r²SCAN+D3(BJ) run on V2Pt3S4Se6 (P3m1, trigonal), under biaxial strain of -1.5% in the (0001) plane finished: lattice constant a = 3.529 Å, lattice constant c = 27.76 Å, density = 7.149 g/cm³, mean distance to the nearest neighbour = 2.446 Å, shortest distance from Pt to its first shell of neighbours = 2.392 Å, longest distance from Pt to its first shell of neighbours = 2.484 Å
r2SCAN meta-GGA run on cobalt nickel telluride CoNi5Te8 (F-43m, cubic) finished: volume = 21.4 Å³ per atom
PBEsol+D3 run on magnesium cadmium mercury telluride MgCd2HgTe4 (P3m1, trigonal) finished: hole mass (harmonic mean over directions) = 0.171 m_e
SCAN+rVV10 run on Cs3Na2Cl3IBr (I-4m2, tetragonal) (remark: doubtful: it includes the strain energy of another functional's geometry) finished: formation energy = -2.00 eV per atom
DFT (PBEsol) run on MnGaGe (P4/nmm), +1% biaxial strain in the (001) plane finished: lattice constant a = 3.931 Å, lattice constant c = 5.731 Å, density = 7.400 g/cm³, mean distance to the nearest neighbour = 2.497 Å, shortest distance from Mn to its first shell of neighbours = 2.514 Å, longest distance from Mn to its first shell of neighbours = 2.779 Å [measured: unstrained MnGaGe (P4/nmm): a = 3.966, c = 5.885 Å]
r2SCAN meta-GGA run on strontium lanthanum manganese oxide Sr2LaMn2O7 (I4mm, tetragonal), ferromagnetic (100) planes stacked antiferromagnetically finished: volume = 12.5 Å³ per atom
r2SCAN meta-GGA run on tungsten molybdenum nitride W5MoN6 (P3m1, trigonal), under biaxial strain of +1% in the (0001) plane finished: volume = 11.8 Å³ per atom
BEEF-vdW run on Ni3In (P63/mmc), at 16 GPa finished: density of states within about 0.2 eV of the Fermi level = 1.077 states/eV per atom, spin polarisation near the Fermi level = -37.25 %, largest spin moment on one atom = 0.151 μB
rev-vdW-DF2 run on cobalt nickel chloride CoNiCl6 (R3m, rhombohedral) finished: density = 3.244 g/cm³, mean distance to the nearest neighbour = 2.244 Å, lattice constant a = 10.20 Å, lattice constant c = 16.90 Å
DFT (PBEsol) run on monoclinic tungstic oxide (P21/c, monoclinic) finished: mean electron effective mass = 0.39 electron masses [measured: electron mass 0.9 m_e (298 K, approximate value)]
HSE06 hybrid DFT run on Fe3Al4 (I4/mmm) finished: theoretical band gap = 0.00 eV
r2SCAN meta-GGA run on Cu4Hg2SnGeO8 (Amm2, orthorhombic) (remark: doubtful: it includes the strain energy of another functional's geometry) finished: formation energy = -0.83 eV per atom
DFT-LDA run on niobium palladium silicide NbPd5Si (P4/mmm, tetragonal) finished: density of states within about 0.2 eV of the Fermi level = 0.852 states/eV per atom
PET-OMAD-S (machine-learned potential) run on Ga4Al3N2As5 (R3m) finished: shear modulus (Hill average) = 27.89 GPa, Young's modulus (Hill average) = 75.03 GPa, elastic constant C11 = 108.5 GPa, elastic constant C12 = 76.46 GPa, elastic constant C13 = 45.68 GPa, elastic constant C33 = 177.0 GPa
DFT-LDA run on zinc palladium boride Zn2Pd6B (Fm-3m, cubic) (remark: doubtful: it includes the strain energy of another functional's geometry) finished: formation energy = -0.45 eV per atom
DFT (PBEsol) run on radium tin fluoride RaSnF6 (R-3, rhombohedral) finished: elastic constant C33 = 101.3 GPa, elastic constant C44 = 14.73 GPa, Poisson's ratio (Hill average) = 0.236, longitudinal speed of sound in a polycrystal = 3.251 km/s, transverse speed of sound in a polycrystal = 1.911 km/s, elastic Debye temperature = 253.9 K
DFT (PBEsol) run on intermetallic PdCu2Al3 (P4/mmm, tetragonal), under biaxial strain of +1.6% in the (001) plane finished: density of states within about 0.2 eV of the Fermi level = 0.260 states/eV per atom, energy relative to the unstrained cell = 2.734 meV/atom, mean in-plane stress, positive in tension = 2.403 GPa
M06-SX run on C40 molybdenum disilicide, under biaxial strain of +0.8% in the (10-10) plane finished: theoretical smallest direct gap = 1.367 eV
DFT (PBEsol) run on Hg3STe2 (P1, triclinic) (remark: doubtful: a label or description may not fit the structure that was computed) finished: energy relative to the C2 order with 38% unlike pairs = 0.252 meV/atom
BEEF-vdW run on intermetallic Ti3Ru5 (Cmmm, orthorhombic) finished: density of states within about 0.2 eV of the Fermi level = 1.013 states/eV per atom
EAM (force field) run on intermetallic CoNi2Pd (P4/mmm, tetragonal), under biaxial strain of -1% in the (001) plane finished: energy relative to the unstrained cell = 1.093 meV/atom, mean in-plane stress, positive in tension = -1.496 GPa
DFT (PBEsol) run on calcium magnesium germanide CaMgGe (P-62m, hexagonal) finished: bulk modulus = 51 GPa
HSE06 hybrid DFT run on intermetallic MoAg (Pmma, orthorhombic) (remark: doubtful: it includes the strain energy of another functional's geometry) finished: formation energy = 0.63 eV per atom
r2SCAN meta-GGA run on Hg2NCl (P63/mmc, hexagonal) finished: volume = 26.5 Å³ per atom
DFT (PBEsol) run on SnSeTe (C2/m, monoclinic), under biaxial strain of -1% in the (100) plane finished: energy relative to the unstrained cell = 0.661 meV/atom, mean in-plane stress, positive in tension = -0.292 GPa
rev-vdW-DF2 run on Hf2Zr2S5Te3 (Pm, monoclinic), ε_[001] = -1.2%, uniaxial finished: density of states within about 0.4 eV of the Fermi level = 0.190 states/eV per atom, energy relative to the unstrained cell = 1.257 meV/atom, uniaxial stress, positive in tension = -1.237 GPa
PBEsol+DMFT run on palladium nickel antimonide Pd5Ni2Sb (I4/mmm, tetragonal) finished: largest lasting moment of a d shell in the paramagnet = 0.733 μB, largest instantaneous moment of a d shell = 1.054 μB, mass enhancement of the quasiparticles = 5.176
DFT (PBEsol) run on intermetallic Co3Ga (Cmcm, orthorhombic) finished: formation energy = -0.11 eV per atom
PET-MAD-S 1.6 (machine-learned potential) run on vanadium aluminum carbide MAX phase (P63/mmc, hexagonal) finished: volume = 11.8 Å³ per atom
HSE06 hybrid DFT run on intermetallic Pt3AlNi4 (Pmm2, orthorhombic) finished: density of states within about 0.2 eV of the Fermi level = 0.289 states/eV per atom, spin polarisation near the Fermi level = -19.78 %, largest spin moment on one atom = 1.177 μB
SevenNet-l3i5 (machine-learned potential) run on strontium tantalum titanium oxide Sr3Ta2TiO9 (P-3m1, trigonal), -2.4% axial strain along [11-20] at fixed cross-section finished: energy relative to the unstrained cell = 6.243 meV/atom, uniaxial stress, positive in tension = -6.517 GPa
r2SCAN meta-GGA run on 15R-silicon carbide, ε_[1-100] = -0.8%, uniaxial finished: hole mass (harmonic mean over directions) = 0.705 m_e, energy relative to the unstrained cell = 1.062 meV/atom, uniaxial stress, positive in tension = -4.046 GPa [measured: unstrained SiC (alpha, wurtzite, P63mc): hole mass 1 m_e (300 K)]